osarsite (OsAsS) in P2_1/c, (010) facet
functional: r2SCAN
VBM depth below vacuum: 5.07 eV

DyNiGe in Pnma
functional: r2SCAN
remark: 4f moments left out
total magnetic moment per atom: 0.00 μB/atom

Sr2CdAs2 in Cmc2_1
functional: the study of doping limits (r2SCAN, against HSE06's band edges)
n-type Fermi-level pinning position below the conduction band edge: -0.30 eV
p-type doping limit above the VBM: -0.10 eV

W24Mo7Sn in Fm-3m
functional: r2SCAN
frequency of the lowest-lying optic mode at the zone centre: 115 1/cm
highest zone-centre vibrational wavenumber excluding the longitudinal-optical (LO) shift: 252 1/cm

η2-CuAl, (51-1) facet, slab: large
functional: the study of adsorption in BEEF-vdW (on RPBE's structures)
Bayesian error estimate σ for the adsorption energy of sulfur (BEEF-vdW): 0.14 eV

Pd8Au2Al in C2/m, (51-1) facet
functional: RPBE
remark: on (51−1), next to Pd
dissociation barrier of adsorbed H2 (RPBE): 0.06 eV
RPBE energy of the H2 dissociation transition state relative to the gas-phase molecule and clean surface: -0.03 eV

Ti4NiAg in P4/mmm
functional: PBEsol
density: 6.44 g/cm^3
energy relative to the most stable decomposition products: 0 meV/atom
D(E_F): 0.69 per eV per atom

NiB12S11O54 in P1
functional: r2SCAN+rVV10
average volume per atom: 10.5 Å^3/atom

VS2I2 in P-1
functional: r2SCAN
bulk modulus B_0: 13 GPa

Pd4Ag3 in Immm
functional: r2SCAN
density: 11.20 g/cm^3
energy relative to the most stable decomposition products: 12 meV/atom
cohesive energy: 3.62 eV per atom
D(E_F): 0.52 per eV per atom

DyCu4Al8 in I4/mmm, hydrogen interstitial defect (H_i)
functional: revTPSS
remark: in a cell of 13 atoms
binding energy (BE) of one additional H atom: -0.69 eV
ΔV_rel(H_i): 2.7 Å^3

HfZr2C2 in C2/m, (10-1) facet
functional: r2SCAN
work function: 3.39 eV

Gd3BiO3 in C2/m
functional: r2SCAN
average volume per atom: 19.6 Å^3/atom

LaZnC in C2/m, compare: mixture
functional: PBEsol against the same mixture relaxed again
PBEsol energy relative to the mixture of competing phases: 21 meV/atom

Cs3Ca2Cl7 in I4/mmm
functional: r2SCAN+rVV10
density: 3.04 g/cm^3
energy relative to the most stable decomposition products: 2 meV/atom
cohesive energy: 3.96 eV per atom

Ca7LaAg16Te16 in P-3m1
functional: HSEsol
total magnetic moment per atom: 0.01 μB/atom

chalcopyrite zinc germanium arsenide in I-42d
functional: HSE06+D3
average volume per atom: 21.8 Å^3/atom
measured: volume = 22.40 Å³/atom (diffraction)

Th5Si4 in P4_12_12, (110) facet
functional: r2SCAN
E_surf: 1.32 J/m2

Hf2TiO6 in P4_2/mnm
functional: r2SCAN+rVV10
total magnetic moment per atom: 0.00 μB/atom

t-hafnium oxide
functional: HSE06
calculated smallest valence-to-conduction band separation at the same k-point: 6.45 eV
calculated E_g (with SOC): 6.37 eV
measured: HfO2 (monoclinic, P21/c): band gap = 5.8 eV; HfO2 (phase not stated): smallest direct gap = 5.9 eV

Mg16Pt48B8O in Imm2, spin polarization neglected
functional: r2SCAN
enthalpy of formation: -0.61 eV per atom

MoCr2C in Cmcm, (130) facet, spin polarization neglected
functional: r2SCAN
work function: 4.73 eV

NaAgO in I4/mmm
functional: r2SCAN
ε_∞ (polaron model input): 4.30
static relative permittivity ε_s entering the polaron model: 6.1
average energy of the polar LO modes: 46 meV

Pt15ZnSi8 in I-4m2
functional: r2SCAN
enthalpy of formation: -0.71 eV per atom

Ba3N in P6_3/mcm, (10-10) facet
functional: RPBE
energy of nitrogen adsorption with the revised Perdew–Burke–Ernzerhof (RPBE) functional: -0.44 eV

chalcopyrite ZnSiSb2
functional: HSE06+D3
enthalpy of formation: 0.03 eV per atom

Ca3ZnV4(PO4)8 in C2/m
functional: r2SCAN+U
total magnetic moment per atom: 0.00 μB/atom

YAlGeO5 in Pbam
functional: r2SCAN
modulus of rigidity: 110 GPa
Young's modulus E: 279 GPa

rock-salt LaSe in Fm-3m, neutral La vacancy, La-rich
functional: r2SCAN
defect formation enthalpy ΔH_f: 1.98 eV

HfTi3 in P6_3/mmc, (20-21) facet
functional: r2SCAN+rVV10
E_surf: 2.28 J/m2

Nb5GaSn2 in I4/mcm, (111) facet
functional: r2SCAN+rVV10
E_surf: 2.28 J/m2

LiBa3Ir2O9 in P6_3/mmc
functional: PBEsol
bulk modulus B_0: 92 GPa